Computed values

Crystal	Space group	System	lab value	Theory	Computed band gap [eV]
Zn₂MgO₃	Cmc2₁	-	Zn2MgO3 (alloy, P63mc): band gap 3.99 eV (film, optical transmission)	HSE06 hybrid DFT	3.1
Ti2Si2TeSe	P4mm	on the lattice of Zr2Si2TeSe	-	r2SCAN-L	0.0
MgLi₂H₄	I4/mmm	-	-	WC	2.2
chalcopyrite MgGeP₂	-	+2.25% shear strain between [100] and [001]	unstrained MgGeP2 (sphalerite, F-43m): band gap 2.0 eV	SCAN	1.7
SrAuBi	I41md	-	-	r2SCAN+D3(BJ)	0.0
Ge₃H₁₂GaN	R3m	-	-	HSE06+D3	5.5
Lu2Si2O7	P21/c	-	Lu2Si2O7 (C2/m): optical gap 7.15 eV (10 K, exciton peak in synchrotron VUV luminescence excitation)	DD-r2SCANH	8.4
SnK₂STe₂	P3m1	-	-	HSE06 hybrid DFT	0.0